Calculated properties

1. KCu3V4O12 (R-3): PBE+U volume 10.2 Å³/atom
2. Ir2HgGa (Fm-3m): PET-MAD-S 1.6 (machine-learned potential) shear modulus (Hill average) 9.70 GPa, Young's modulus (Hill average) 28.64 GPa, elastic constant C11 233.7 GPa, elastic constant C12 180.3 GPa, elastic constant C44 4.14 GPa, Poisson's ratio (Hill average) 0.476
3. CoPtNi₂Si₄ (Pm), under uniaxial strain of +2% in the [100] direction: GFN1-xTB (tight binding) (remark: doubtful: it relaxed to a cell whose proportions differ from the given one's by over 8%) volume 14.0 Å³/atom
4. A15 V₃Si (Pm-3n), under uniaxial strain of -0.75% in the [111] direction: DFT-LDA density of states within about 0.2 eV of the Fermi level 1.533 states/eV per atom
5. Ca4SiGe3 (Cm): r2SCAN meta-GGA density of states within about 0.2 eV of the Fermi level 0.378 states/eV per atom, shear modulus (Hill average) 38.88 GPa, Young's modulus (Hill average) 93.66 GPa, Poisson's ratio (Hill average) 0.204, longitudinal speed of sound in a polycrystal 5.501 km/s, transverse speed of sound in a polycrystal 3.353 km/s
6. PtSn₂ (I4/mcm): BEEF-vdW (remark: doubtful: it includes the strain energy of another functional's geometry) formation energy -0.27 eV/atom
7. Ca₃Zn₂Ga (P-3m1), +1% isotropic strain within the (10-10) plane: DFT (PBEsol) density of states within about 0.4 eV of the Fermi level 0.572 states/eV per atom, energy relative to the unstrained cell 0.883 meV/atom, mean in-plane stress, positive in tension 0.787 GPa
8. Ca₃GeO₅ (P-43m), -1.5% isotropic strain within the (001) plane: rSCAN calculated band gap 3.14 eV
9. Y₃Tl (Pm-3m): PET-OMat-S (machine-learned potential) shear modulus (Hill average) 23.84 GPa, Young's modulus (Hill average) 61.02 GPa, elastic constant C11 74.25 GPa, elastic constant C12 32.06 GPa, elastic constant C44 25.87 GPa, Poisson's ratio (Hill average) 0.280
10. VFeCoGa (P42/mmc): MACE-MPA-0 (machine-learned potential) energy relative to the F-43m order -33.15 meV/atom
11. KCdCO₃H (P-6m2): r2SCAN meta-GGA mean electron effective mass 0.37 m_e
12. ZrNi₂Si₂ (I4/mmm): DFT (PBEsol) volume 13.4 Å³/atom; vs lab value: volume 13.61 Å³/atom (diffraction)
13. ZnInPTe (R3m): PET-OMAD-S (machine-learned potential) (remark: without LO-TO splitting) highest zone-center phonon frequency 316 cm-1
14. SrMg2As2O8 (P-3): r2SCAN meta-GGA elastic constant C33 110.8 GPa, elastic constant C44 20.65 GPa, Poisson's ratio (Hill average) 0.354, longitudinal speed of sound in a polycrystal 5.717 km/s, transverse speed of sound in a polycrystal 2.719 km/s, elastic Debye temperature 364.0 K
15. WCu₇ (Fm-3m): GFN1-xTB (tight binding) longitudinal speed of sound in a polycrystal 3.637 km/s, transverse speed of sound in a polycrystal 1.620 km/s, elastic Debye temperature 222.7 K
16. Au3Ag (I4/mmm): MS1 volume 16.9 Å³/atom
17. B₃N₂As (R32): TASK calculated band gap 1.84 eV
18. SrPt₃B (P4mm): PET-OMat-S (machine-learned potential) bulk modulus 145 GPa
19. Pt₄Cu₃Ag₂ (Imm2): DFT (PBEsol) density 15.36 g/cm³, mean distance to the nearest neighbour 2.627 Å, lattice constant a 3.902 Å, lattice constant b 8.152 Å, lattice constant c 8.066 Å, mean distance from the Pt site to its 12 nearest neighbours 2.727 Å
20. CoAl₂ (Fddd): MACE-MPA-0 (machine-learned potential) volume 13.7 Å³/atom
21. ordered Cd₀.₈₇₅Hg₀.₁₂₅Se₀.₈₇₅Te₀.₁₂₅ (P3m1): PET-OMat-S (machine-learned potential) shear modulus (Hill average) 15.01 GPa, Young's modulus (Hill average) 40.22 GPa, elastic constant C11 62.53 GPa, elastic constant C12 34.01 GPa, elastic constant C13 28.09 GPa, elastic constant C33 71.67 GPa
22. PbH3Cl (Cmc21), at 1 GPa: HSE06+D3 lattice constant a 7.401 Å, lattice constant b 5.536 Å, lattice constant c 8.377 Å, density 4.754 g/cm³, mean distance to the nearest neighbour 1.906 Å, mean distance from the Pb site to its 3 nearest neighbours 1.727 Å
23. MoS₂ (C2/m): r2SCAN+rVV10 bulk modulus 55 GPa; vs lab value: MoS2 (P63/mmc): bulk modulus 53.4 GPa
24. FeNi (Pmma), at the lattice parameters of FePd: DFT-LDA density of states within about 0.2 eV of the Fermi level 1.072 states/eV per atom, mean Fermi velocity 2.600 10⁵ m/s, spin polarisation near the Fermi level -66.63 %, largest spin moment on one atom 2.691 μB, magnetocrystalline anisotropy (positive for an easy axis) 0.072 meV/atom, magnetocrystalline anisotropy per volume (positive for an easy axis) 0.910 MJ/m³; vs lab value: unstrained Fe0.5Ni0.5 (alloy, Fm-3m): ordered moment 2.54 μB (single crystal, for Fe, 300 K, disordered, neutron scattering); unstrained FeNi (L1_0, P4/mmm): magnetic anisotropy constant 1.3 MJ/m³ (uniaxial Ku, partially ordered, order parameter 0.4)